In3Ga3Se2Te4 (Cm), As substituting for Te (site 2 of 4), 1 in 12 by PET-OMAD-S+D3(BJ) (machine-learned potential) → ΔE_sub 0.47 eV
hexagonal silica (P6322), neutral interstitial Li atom, 36-atom cell by GGA-PBEsol → calculated widest gap in the density of states around EF 5.053 eV, calculated ε(lowest unoccupied) − ε(highest occupied) 0.000 eV [observed: undoped SiO2 (quartz, P3121): band gap 9.0 eV (approximate)]
trigonal NbTa2C3(10-10) (P-3m1), 8.1 Å film by DFT-LDA → density of states N(E) averaged over approximately EF ± 0.2 eV 0.378 states/eV per atom
trigonal Sn3TiSe8 (P-3m1), neutral vacant Sn site (site 2 of 2), 36-atom cell, from the pure elements by PET-OMAD-S (machine-learned potential) (remark: doubtful: it includes the strain energy of another functional's geometry) → formation energy E_f 2.67 eV
calcium oxide(001), 14.3 Å film by GGA-PBEsol → electron affinity (EA) 1.04 eV [observed: CaO (Fm-3m): electron affinity 0.8 eV (approximate)]
B33 ZrNi (Cmcm), (001) surface, 6.1 Å film by PW91 → specific surface energy 2.13 J m⁻²
iron carbide, (100) film, about 8 Å thick, with Ru for the outermost Fe by revPBE → WF 3.78 eV
trigonal SnGeSi (P3m1), Ga on the Sn site (next to 4 Si), 1 in 8 by WC → density of states N(E) averaged over approximately EF ± 0.4 eV 0.129 states/eV per atom
monoclinic Ti2GeSi3(100) (C2), 8.4 Å film by WC → WF 4.09 eV
tetragonal WSi2 (I4/mmm), (101) surface, 12.0 Å film by GGA-PBE → mean distance to the closest neighbouring atom 2.576 angstrom, film thickness t from the outermost nuclear positions 10.76 angstrom, minimum distance between any two atoms 2.547 angstrom
tetragonal tantalum arsenide (I41md), Ge on the As site, 1 in 18 by GGA-PBE → ΔE_sub 0.78 eV
hexagonal CoMnGe2 (P6/mmm), Pd on the Co site, 1 in 9 by GGA-PBEsol → density of states N(E) averaged over approximately EF ± 0.4 eV 0.628 states/eV per atom, spin polarisation of the electronic states near the Fermi level 12.70 %, total magnetic moment per cell 15.35 μ_B, largest on-site spin moment 1.848 μ_B
B2 HgLa(110), 11.1 Å film by GGA-PBE → specific surface energy 0.66 J m⁻²
wurtzite cadmium telluride(10-10) (P63mc), 7.9 Å film by HSE03 → electron affinity (EA) 3.61 eV [observed: CdTe (F-43m): electron affinity 4.28 eV]
monoclinic AlMn2As(100) (P21), 14.1 Å film by GGA-PBE → specific surface energy 1.36 J m⁻²
hexagonal MoWS4 (P-6m2), Se on the S site (next to 3 W), 1 in 16 by r²SCAN → calculated widest gap in the density of states around EF 0.896 eV, calculated ε(lowest unoccupied) − ε(highest occupied) 0.896 eV [observed: undoped MoWS4 (alloy, P63/mmc): band gap 1.4 eV (photoluminescence at ambient conditions)]
rhombohedral Zr3Rb2OF12 (R-3m), K on the Rb site (site 3 of 3), 1 in 4 by GGA-PBEsol → cell parameter a 7.713 angstrom, c-axis length 29.42 angstrom, ⟨dNN⟩ (dopant site, 6-fold coordination) 2.788 angstrom, ΔV_atom/V_atom -1.265 %
wurtzite AlP (P63mc), (10-10) surface, 16.7 Å film by GGA-PBEsol → calculated min. direct gap 1.817 eV [observed: bulk AlP (zincblende, F-43m): smallest direct gap 3.58 eV (300 K)]
TiZrN2 (P4/mmm), neutral Ti vacancy, 32-atom cell, from the pure elements by PET-OMAD-S (machine-learned potential) → formation energy E_f 3.07 eV
AgCuF4 (P21/c), sheet, 2 layers by PBE+D3(BJ) → VBM depth below vacuum 6.93 eV
MnFe2 (Fmmm), (001) surface, 18.1 Å film by GGA-PBE → calculated band gap 0.00 eV
monoclinic Mo2S3Se (Cm), sheet, 2 layers by GGA-PBE → calculated band gap 1.00 eV [observed: Mo2S3Se (alloy, P63/mmc): optical gap 1.79 eV (1 layer, photoluminescence)]
barium telluride, (110) film, about 10 Å thick, with Sr for the outermost Ba by PBE0@PBE → electron affinity (EA) 2.10 eV
orthorhombic ZrHfLa2O7 (Imma) by r²SCAN → incompressibility 173 GPa